Bi2Po2Se [R-3m] by r²SCAN+D4 → magnetization M 0.0 μB per atom
tetragonal barium manganese germanide BaMnGe [P4/nmm] by r2SCAN → average volume per atom 27 Å^3/atom; vs experimental value: volume = 26.73 Å³/atom (diffraction)
PbGeS3 [P21] by DD-r²SCANH with spin-orbit coupling → E_g^dir − E_g (DD-r2SCANH) 0.16 eV
orthorhombic Hg2RbAsBr2 [Amm2] by r²SCAN+rVV10 → computed electronic band gap 0.7 eV